With DFT-PBE, we obtain for monoclinic SnSi3CGe3 (Cm, #8) (-0.75% uniaxial strain along [010]) a cell volume per atom of 20 A^3/atom.
With DFT-PBEsol, we obtain for tetragonal Ta2Nb2CN3 (I4/mmm, #139) (-1.5% biaxial strain in the (001) plane) a density of states N(E) averaged over approximately E_F ± 0.2 eV of 0.425 states/eV per atom, an energy relative to the unstrained structure of 13.89 meV per atom and a half-trace of the in-plane stress tensor (compression negative) of -14.16 GPa.
Calculations on monoclinic In3Se2S (Cm, #8) (-3% biaxial strain in the (001) plane) with PBE+D3(BJ) yield a cell volume per atom of 27 A^3/atom.
Calculations on trigonal MgCd3Zn2S6 (magnesium cadmium zinc sulfide) (P3m1, #156) with PET-OMat-S (machine-learned potential) yield a Voigt–Reuss–Hill shear modulus of 21.16 GPa, a modulus of elasticity (Hill average) of 56.48 GPa, an elastic constant C11 of 84.20 GPa, an elastic constant C12 of 44.02 GPa, an elastic constant C13 of 38.43 GPa and an elastic constant C33 of 104.1 GPa.
Calculations on cubic Li2AuSn intermetallic (F-43m, #216) with DFT-PBE yield a cell volume per atom of 18 A^3/atom. Measurements on it find a volume of 16.68 Å³/atom (diffraction).
With DFT-PBEsol, we obtain for cubic SrHF (strontium hydride fluoride) (F-43m, #216) a crystal density of 3.733 g/cm3, an avg. NN distance r_NN of 2.496 Å, an a-axis length of 5.764 Å and a mean Sr-site bond distance (CN = 8) of 2.496 Å.
Calculations on tetragonal FeCoGa2 intermetallic (P4/mmm, #123) (-1.2% uniaxial strain along [110]) with DFT-PBEsol yield a density of states N(E) averaged over approximately E_F ± 0.2 eV of 0.736 states/eV per atom, a mean carrier speed at the Fermi energy of 2.683 10⁵ m/s, a DOS spin polarization near E_F of -50.92 %, a maximum local spin moment of 0.492 Bohr magnetons, an energy relative to the unstrained structure of 1.536 meV per atom and a uniaxial stress σ (positive in tension) of -3.324 GPa.
Calculations on PbSi5C2Ge4 (Cm) with DFT-PBE yield an E_form of 0.3 eV per atom.
Calculations on hexagonal Zr3Al3C5 (zirconium aluminum carbide) (P6_3/mmc, #194) with DFT-PBEsol yield a density of states N(E) averaged over approximately E_F ± 0.4 eV of 0.095 states/eV per atom.
With SevenNet-0 (machine-learned potential), we obtain for Sc3FeBC3 (Cm) a bulk modulus B_0 of 154 GPa.
Calculations on B2 argentous fluoride (+1% biaxial strain in the (001) plane) with DFT-PBE yield an energy relative to the unstrained structure of 0.640 meV per atom and a half-trace of the in-plane stress tensor (compression negative) of 0.959 GPa.
With DFT (LDA), we obtain for trigonal InGaAlAs3 (indium gallium aluminum arsenide) (P3m1, #156) an E_form of -0.3 eV per atom.
With DFT-PBE, we obtain for rhombohedral Mg2BiCl (magnesium bismuth chloride) (R3m, #160) a cell volume per atom of 28 A^3/atom.
With DFT (LDA), we obtain for trigonal Gd2O3 (gadolinium sesquioxide) (P-3m1, #164) (on the lattice of Y2O3) a maximum local spin moment of 6.773 Bohr magnetons.
With rVV10, we obtain for ZnGeN2 (P-6m2) an E_form of 0.6 eV per atom.
With DFT-r2SCAN, we obtain for tetragonal La2Mn2O3Se2 (I4/mmm, #139) (-1% uniaxial strain along [100]) a maximum local spin moment of 3.920 Bohr magnetons, an energy relative to the unstrained structure of 0.757 meV per atom and a uniaxial stress σ (positive in tension) of -1.360 GPa. Experimentally, unstrained La2Mn2O3Se2 (I4/mmm) has an ordered moment of 4.15 μB (for Mn, at 6 K, by neutron powder diffraction).